Sn4Si7Ge [#8] | GFN1-xTB (tight binding) | longitudinal sound velocity vl (polycrystalline): 5.185 km s⁻¹ | S-wave velocity of the polycrystalline material: 2.620 km s⁻¹ | Debye temperature ΘD from the average sound velocity: 297.9 K
Ta6C2N [#149] | PBEsol | longitudinal sound velocity vl (polycrystalline): 5.660 km s⁻¹ | S-wave velocity of the polycrystalline material: 3.138 km s⁻¹ | Debye temperature ΘD from the average sound velocity: 438.0 K
MgCdZn2O4 [Amm2] | PBEsol | longitudinal sound velocity vl (polycrystalline): 5.402 km s⁻¹ | S-wave velocity of the polycrystalline material: 2.305 km s⁻¹ | Debye temperature ΘD from the average sound velocity: 326.7 K
Si | PBE | longitudinal sound velocity vl (polycrystalline): 8.696 km s⁻¹ | S-wave velocity of the polycrystalline material: 5.242 km s⁻¹ | Debye temperature ΘD from the average sound velocity: 631.1 K; vs measured: longitudinal speed of sound 8.43 km/s (approximate), transverse speed of sound 5.35 km/s (298 K, isotropic average from elastic moduli), Debye temperature 645 K (compiled low-temperature limit)
ordered GaAs0.25P0.25Sb0.5 [#6] | r²SCAN | longitudinal sound velocity vl (polycrystalline): 4.782 km s⁻¹ | S-wave velocity of the polycrystalline material: 2.818 km s⁻¹ | Debye temperature ΘD from the average sound velocity: 318.2 K
Y4MgZnSe8 [F-43m] | PBE | longitudinal sound velocity vl (polycrystalline): 4.208 km s⁻¹ | S-wave velocity of the polycrystalline material: 2.134 km s⁻¹ | Debye temperature ΘD from the average sound velocity: 235.0 K
InN [F-43m] | r²SCAN | longitudinal sound velocity vl (polycrystalline): 5.575 km s⁻¹ | S-wave velocity of the polycrystalline material: 2.828 km s⁻¹ | Debye temperature ΘD from the average sound velocity: 377.6 K; vs measured: InN (wurtzite, P63mc): Debye temperature 660 K (calorimetric, calorimetry)
Sn3PbSe4 [Pm-3m] | PBEsol | longitudinal sound velocity vl (polycrystalline): 3.782 km s⁻¹ | S-wave velocity of the polycrystalline material: 2.109 km s⁻¹ | Debye temperature ΘD from the average sound velocity: 233.7 K
α-Fe | MACE-MPA-0 (machine-learned potential) | longitudinal sound velocity vl (polycrystalline): 6.570 km s⁻¹ | S-wave velocity of the polycrystalline material: 3.563 km s⁻¹ | Debye temperature ΘD from the average sound velocity: 518.4 K; vs measured: longitudinal speed of sound 5957 m/s (293 K, soft iron), transverse speed of sound 3220 m/s, Debye temperature 470 K (α)
In4Ga2AsP2Sb3 [#1] | PET-MAD-S 1.6 (machine-learned potential) | longitudinal sound velocity vl (polycrystalline): 4.111 km s⁻¹ | S-wave velocity of the polycrystalline material: 2.294 km s⁻¹ | Debye temperature ΘD from the average sound velocity: 249.3 K
ordered Cs1.5K0.5Se3 [#8] | PBE | longitudinal sound velocity vl (polycrystalline): 2.086 km s⁻¹ | S-wave velocity of the polycrystalline material: 1.195 km s⁻¹ | Debye temperature ΘD from the average sound velocity: 116.7 K
antiperovskite Ca3NBi [Pm-3m] | PBE | longitudinal sound velocity vl (polycrystalline): 4.946 km s⁻¹ | S-wave velocity of the polycrystalline material: 3.135 km s⁻¹ | Debye temperature ΘD from the average sound velocity: 356.7 K
In2Ga3AlAs3P3 [#1] | PET-MAD-S 1.6+D3(BJ) (machine-learned potential) | longitudinal sound velocity vl (polycrystalline): 5.054 km s⁻¹ | S-wave velocity of the polycrystalline material: 2.858 km s⁻¹ | Debye temperature ΘD from the average sound velocity: 333.3 K
ordered Al0.5In0.5P0.25As0.5Sb0.25 [#25] | MACE-MPA-0 (machine-learned potential) | longitudinal sound velocity vl (polycrystalline): 4.664 km s⁻¹ | S-wave velocity of the polycrystalline material: 2.463 km s⁻¹ | Debye temperature ΘD from the average sound velocity: 273.6 K
zincblende CdSe [#216] | r2SCAN+D3(BJ) | longitudinal sound velocity vl (polycrystalline): 3.637 km s⁻¹ | S-wave velocity of the polycrystalline material: 1.632 km s⁻¹ | Debye temperature ΘD from the average sound velocity: 179.8 K; vs measured: CdSe (P63mc): longitudinal speed of sound 3.68 km/s (polycrystal, 295 K, ultrasonic pulse-echo), transverse speed of sound 1.54 km/s (single crystal, 300 K, piezoelectrically active shear mode), Debye temperature 181 K
In3Al2GaN6 [P31m] | PET-OMat-S (machine-learned potential) | longitudinal sound velocity vl (polycrystalline): 6.610 km s⁻¹ | S-wave velocity of the polycrystalline material: 3.711 km s⁻¹ | Debye temperature ΘD from the average sound velocity: 516.8 K
Ni3RuAl4 [#229] | r²SCAN | longitudinal sound velocity vl (polycrystalline): 6.807 km s⁻¹ | S-wave velocity of the polycrystalline material: 3.639 km s⁻¹ | Debye temperature ΘD from the average sound velocity: 526.2 K
zinc-blende InSb [F-43m] | MACE-MPA-0+D3(BJ) (machine-learned potential) | longitudinal sound velocity vl (polycrystalline): 3.454 km s⁻¹ | S-wave velocity of the polycrystalline material: 1.730 km s⁻¹ | Debye temperature ΘD from the average sound velocity: 177.1 K; vs measured: longitudinal speed of sound 3.66 km/s (298 K), transverse speed of sound 1.91 km/s (293 K), Debye temperature 202 K
kappa-Fe3AlC [Pm-3m] | SevenNet-l3i5 (machine-learned potential) | longitudinal sound velocity vl (polycrystalline): 6.922 km s⁻¹ | S-wave velocity of the polycrystalline material: 3.575 km s⁻¹ | Debye temperature ΘD from the average sound velocity: 542.7 K
AlGaB2As4 [P-42m] | PBEsol | longitudinal sound velocity vl (polycrystalline): 6.112 km s⁻¹ | S-wave velocity of the polycrystalline material: 3.625 km s⁻¹ | Debye temperature ΘD from the average sound velocity: 456.6 K
In2GaBAlSb5 [#5] | PET-OMat-S (machine-learned potential) | longitudinal sound velocity vl (polycrystalline): 3.907 km s⁻¹ | S-wave velocity of the polycrystalline material: 2.172 km s⁻¹ | Debye temperature ΘD from the average sound velocity: 232.4 K
C [#227] | AM05 | longitudinal sound velocity vl (polycrystalline): 18.05 km s⁻¹ | S-wave velocity of the polycrystalline material: 12.21 km s⁻¹ | Debye temperature ΘD from the average sound velocity: 2232 K; vs measured: longitudinal speed of sound 18.3 km/s (diamond), transverse speed of sound 12300 m/s (diamond), Debye temperature 2230 K (diamond, low-temperature value)
RbAsO3 [#221] | MACE-MPA-0 (machine-learned potential) | longitudinal sound velocity vl (polycrystalline): 6.169 km s⁻¹ | S-wave velocity of the polycrystalline material: 3.914 km s⁻¹ | Debye temperature ΘD from the average sound velocity: 558.0 K
MnCoAlSi [F-43m] | MACE-MPA-0 (machine-learned potential) | longitudinal sound velocity vl (polycrystalline): 7.053 km s⁻¹ | S-wave velocity of the polycrystalline material: 3.907 km s⁻¹ | Debye temperature ΘD from the average sound velocity: 579.5 K